First-principles data

[r²SCAN] orthorhombic ZrTa₃C₄ (#65): V/N = 11.5 Å^3/atom
[vdW-DF3-opt2] ZrCo2P2 (P-3m1): V/N = 13.8 Å^3/atom
[PET-OMat-S (machine-learned potential)] monoclinic Pb₆Se₅ (#12): V/N = 31.1 Å^3/atom
[r²SCAN] rhombohedral Ba₃Lu₄O₉ (#146): V/N = 16.1 Å^3/atom [experiment: volume 16.24 Å³/atom (diffraction)]
[Tersoff (force field)] rhombohedral ordered Ge₀.₆₂₅Si₀.₃₇₅ (#160): V/N = 21.6 Å^3/atom
[CHGNet 0.3.0 (machine-learned potential)] Nb2GaC MAX phase (P63/mmc), +1.6% biaxial strain in the (10-10) plane: V/N = 14.9 Å^3/atom
[PBEsol] Li6PO5Cl (F-43m): V/N = 10.6 Å^3/atom
[r²SCAN] orthorhombic Rb₄IBr₃F₄ (#38): V/N = 27.7 Å^3/atom